With PBE+D3(BJ), we obtain for SbNbTe4 (space group P-6m2) (+2.4% uniaxial strain along [1-100]) a cell volume per atom of 27.8 Å³ per atom.

Calculations on 1T-HfS2 (space group P-3m1) (-3% (0001) biaxial strain) with PET-MAD-S 1.6+D3(BJ) (machine-learned potential) yield a cell volume per atom of 21.4 Å³ per atom.

With GGA-PBE, we obtain for SnSi5C6 (space group Cm) (+0.75% axial strain in the [001] direction) a cell volume per atom of 11.4 Å³ per atom.

Measurements on unstrained InAs (F-43m) find a volume of 27.79 Å³/atom (diffraction). Calculations on B1 InAs (+1.6% axial strain in the [110] direction) with GGA-PBEsol yield a cell volume per atom of 22.7 Å³ per atom.

With GGA-PBEsol, we obtain for Ir3Co7 (space group P3m1) an electronic DOS in a window of about ±0.2 eV centered on the Fermi energy of 1.113 states/eV per atom, a spin polarization near E_F of -17.31 % and a largest atomic spin magnetic moment of 1.846 μB.

With r²SCAN, we obtain for Cd3S2Se (space group Cm) a theoretical density of 5.000 g/cm^3, an average nearest-neighbor distance of 2.564 angstrom, an a of 15.58 angstrom, a cell parameter along the b axis of 4.224 angstrom, a c lattice constant of 10.04 angstrom and a cell angle beta (conventional cell) of 105.2 degrees.

Calculations on CoPt2Ni (space group R-3m) with GGA-PBEsol yield a cell volume per atom of 13.0 Å³ per atom.

Calculations on ZrMoN2 (space group R-3m) (at 10 GPa) with r²SCAN yield an a of 3.165 angstrom, a c lattice constant of 14.82 angstrom, a theoretical density of 8.341 g/cm^3 and an average nearest-neighbor distance of 2.204 angstrom.

Calculations on ZnHgSSe (space group R3m) (+1% axial strain in the [0001] direction) with GGA-PBEsol yield an energy relative to the unstrained structure of 0.566 meV atom⁻¹ and a uniaxial stress σ (positive in tension) of 0.814 GPa.

Calculations on HfAsI (space group P3m1) (+2% biaxial strain in the (0001) plane, other dimensions held) with GW (G0W0@PBE) (remark: doubtful: the step to a band edge, which was taken from another method's bands, may not hold here) yield a calculated VBM–CBM gap of 1.88 eV.

With GFN1-xTB (tight binding), we obtain for a 2D sheet of WNbSe4 an electronic DOS in a window of about ±0.2 eV centered on the Fermi energy of 0.688 states/eV per atom and a mean in-plane stiffness (2D Young's modulus) of 58.34 N/m.

With HSE03, we obtain for ZrHf3O8 (space group Pmm2) a calculated VBM–CBM gap of 5.89 eV.